crystal & space group & system & theory & remark & result & experiment \\
\hline
vacancy-ordered double perovskite Rb$_{2}$TiBr$_{6}$ & - & neutral vacancy on the Rb sublattice, 36-atom host supercell & DD-RSH-CAM & doubtful: the k-mesh, or the interpolation on it, may be too coarse & theoretical largest eigenvalue gap in the neighborhood of the Fermi level 2.835 eV & - \\
Mn$_{2}$GeI$_{6}$ & - & two-dimensional structure & HSEsol & - & theoretical largest eigenvalue gap in the neighborhood of the Fermi level 3.720 eV; theoretical energy of the lowest unoccupied state relative to the highest occupied state 3.720 eV; maximum spin magnetic moment on a single atom 4.542 μB & - \\
GaAl$_{2}$BN$_{4}$ & I-4 & Ge-on-Ga substitution, 1 of 5 replaced & HSE06 hybrid DFT & - & theoretical largest eigenvalue gap in the neighborhood of the Fermi level 4.206 eV; theoretical energy of the lowest unoccupied state relative to the highest occupied state 0.000 eV & - \\
Tl$_{2}$CuAsO$_{4}$ & P2$_{1}$ & P-on-As substitution, 1 of 4 replaced & DFT (PBEsol) & - & theoretical largest eigenvalue gap in the neighborhood of the Fermi level 1.689 eV; theoretical energy of the lowest unoccupied state relative to the highest occupied state 1.689 eV & - \\
Rb$_{3}$PtH$_{5}$ & P4/mbm & neutral Rb self-interstitial, 36-atom host supercell & HSE06 hybrid DFT & - & theoretical largest eigenvalue gap in the neighborhood of the Fermi level 3.410 eV; theoretical energy of the lowest unoccupied state relative to the highest occupied state 0.000 eV & - \\
BaSr$_{2}$ZnF$_{8}$ & P2/m & neutral vacancy on the F sublattice (3-fold site), 36-atom host supercell & HSEsol & - & theoretical largest eigenvalue gap in the neighborhood of the Fermi level 4.828 eV; theoretical energy of the lowest unoccupied state relative to the highest occupied state 1.529 eV; net magnetic moment of the simulation cell (spin only) 1 μB; maximum spin magnetic moment on a single atom 0.163 μB & - \\
Co$_{2}$MoSi$_{3}$ & R3m & Ge-on-Si substitution (site 1 of 3), 1 of 12 replaced & evGW0@r2SCAN & - & theoretical largest eigenvalue gap in the neighborhood of the Fermi level 0.540 eV; theoretical energy of the lowest unoccupied state relative to the highest occupied state 0.540 eV & - \\
RbTaP$_{2}$O$_{8}$ & C2/m & N-on-O substitution (site 2 of 3), 1 of 24 replaced & DD-r2SCANH & - & theoretical largest eigenvalue gap in the neighborhood of the Fermi level 5.056 eV; theoretical energy of the lowest unoccupied state relative to the highest occupied state 5.056 eV; net magnetic moment of the simulation cell (spin only) 1 μB; maximum spin magnetic moment on a single atom 0.564 μB & - \\
Na$_{2}$TiGeO$_{5}$ & P4/nmm & - & HISS & - & theoretical largest eigenvalue gap in the neighborhood of the Fermi level 6.260 eV; theoretical energy of the lowest unoccupied state relative to the highest occupied state 6.260 eV & - \\
RbNaAgSb & P2$_{1}$/m & neutral Ag antisite on the Sb site, 32-atom host supercell & HSE06 hybrid DFT & doubtful & theoretical largest eigenvalue gap in the neighborhood of the Fermi level 0.431 eV; net magnetic moment of the simulation cell (spin only) 0.250 μB; maximum spin magnetic moment on a single atom 0.013 μB & - \\
Sr$_{2}$SnO$_{4}$ & Cmce & Ta-on-Sr substitution, 1 of 8 replaced & r2SCAN meta-GGA & - & theoretical largest eigenvalue gap in the neighborhood of the Fermi level 1.857 eV; theoretical energy of the lowest unoccupied state relative to the highest occupied state 0.000 eV & undoped Sr2SnO4 (Cmce): optical gap 4.6 eV (roughly, at an unstated temperature, by optical absorption) \\
Tl4Br3At & Cmmm & - & HSE06 hybrid DFT & - & theoretical largest eigenvalue gap in the neighborhood of the Fermi level 2.615 eV; theoretical energy of the lowest unoccupied state relative to the highest occupied state 2.615 eV & - \\